{"formula": "tetragonal PdCu2Si", "sg": "No. 119", "xc": "r2SCAN", "atomic volume [A^3/atom]": 12.5}
{"formula": "orthorhombic RuScY2", "sg": "No. 62", "xc": "r2SCAN", "atomic volume [A^3/atom]": 25.1}
{"formula": "C6H20N2O8P2", "sg": "P21/c", "xc": "r²SCAN+rVV10", "atomic volume [A^3/atom]": 7.9, "experiment": "volume 8.25 Å³/atom (293 K, diffraction)"}
{"formula": "tetragonal Ir2MnZr3", "sg": "No. 123", "xc": "r2SCAN", "atomic volume [A^3/atom]": 18.1}
{"formula": "tetragonal AlWV2", "sg": "No. 123", "xc": "r2SCAN", "atomic volume [A^3/atom]": 14.4}
{"formula": "CuNiInF6", "sg": "P-31c", "xc": "r²SCAN+U", "atomic volume [A^3/atom]": 12.7}
{"formula": "triclinic K2GeTe3", "sg": "No. 2", "xc": "r²SCAN+rVV10", "atomic volume [A^3/atom]": 37.3}
{"formula": "FeNiPt4", "sg": "Cmmm", "xc": "r2SCAN", "atomic volume [A^3/atom]": 14.1}
{"formula": "tetragonal Pt4NiLa2As3", "sg": "No. 115", "xc": "r2SCAN", "atomic volume [A^3/atom]": 19.1}
{"formula": "monoclinic CeBr8", "sg": "No. 15", "xc": "r²SCAN+rVV10", "atomic volume [A^3/atom]": 35.5}
{"formula": "monoclinic Cr3RbO5", "sg": "No. 12", "xc": "r²SCAN+U", "atomic volume [A^3/atom]": 11.7}
{"formula": "hexagonal Co3Zr7", "sg": "No. 186", "xc": "r2SCAN", "atomic volume [A^3/atom]": 19.2}
{"formula": "tetragonal MoMnSr2O6", "sg": "No. 87", "xc": "r²SCAN+U", "atomic volume [A^3/atom]": 12.8, "experiment": "MoMnSr2O6 (P21/c): volume 12.81 Å³/atom (diffraction)"}
{"formula": "monoclinic HfCeCa2N4", "sg": "No. 10", "xc": "r2SCAN", "atomic volume [A^3/atom]": 14.3}
{"formula": "Sc2Cr2C3", "sg": "C2/m", "xc": "r2SCAN", "atomic volume [A^3/atom]": 11.7}
{"formula": "tetragonal Ga3Pd4Ca2Si", "sg": "No. 115", "xc": "r2SCAN", "atomic volume [A^3/atom]": 18.4}
{"formula": "tetragonal AgMg4La5", "sg": "No. 123", "xc": "r2SCAN", "atomic volume [A^3/atom]": 30.7}
{"formula": "cubic AlRhRuV", "sg": "No. 216", "xc": "r2SCAN", "atomic volume [A^3/atom]": 13.4}
{"formula": "Rb4InBr5", "sg": "I4", "xc": "r²SCAN+rVV10", "atomic volume [A^3/atom]": 39.0}
{"formula": "tetragonal AlMg2La5", "sg": "No. 139", "xc": "r2SCAN", "atomic volume [A^3/atom]": 31.6}
{"formula": "monoclinic K3BrF6", "sg": "No. 14", "xc": "r2SCAN", "atomic volume [A^3/atom]": 19.2}
{"formula": "monoclinic C16H17NO4SZn", "sg": "No. 4", "xc": "r²SCAN+rVV10", "atomic volume [A^3/atom]": 9.8}
{"formula": "Ba2PdGa3Ge4", "sg": "P-4m2", "xc": "r2SCAN", "atomic volume [A^3/atom]": 22.3}
{"formula": "tetragonal GaPt4Sr2Ge3", "sg": "No. 115", "xc": "r2SCAN", "atomic volume [A^3/atom]": 19.7}